With DFT-HSE06, we obtain for the (11-20) Ca1 F1 N1 Sr1 surface [R3m, rhombohedral] (film thickness 9.0 Å) a calculated Eg of 1.4 eV.
With N12-SX, we obtain for As2 Ba1 Mg1 Sr1 [Cmc2_1, orthorhombic] a calculated Eg of 1.5 eV.
Calculations on Cu1 La1 Ni1 Y1 [Amm2, orthorhombic] with DFT-HSE06 yield a calculated Eg of 0.0 eV.
Calculations on a sheet of TiSn4Se10 [C2/m] (1 layer) with HSE06+D3 yield a calculated Eg of 0.8 eV.
Calculations on a sheet of YHBrI [P63mc] (2 layers) with HSE06+D3 yield a calculated Eg of 4.2 eV.
Calculations on As2 Cu1 Fe1 O6 [R3, rhombohedral] with HSEsol (remark: doubtful: the cells may be in different spin or electronic states, so their differences needn't come from the stated change) yield a calculated Eg of 0.5 eV.
Calculations on tetragonal YNbO4 with DFT (LDA) yield a calculated Eg of 3.8 eV. When YNbO4 (monoclinic fergusonite, C2/c) is measured, the band gap is 4.56 eV (powder, 300 K, diffuse reflectance).
Calculations on the (110) F2 Ra1 surface [Fm-3m, cubic] (film thickness 6.7 Å) with HSEsol yield a calculated Eg of 6.6 eV.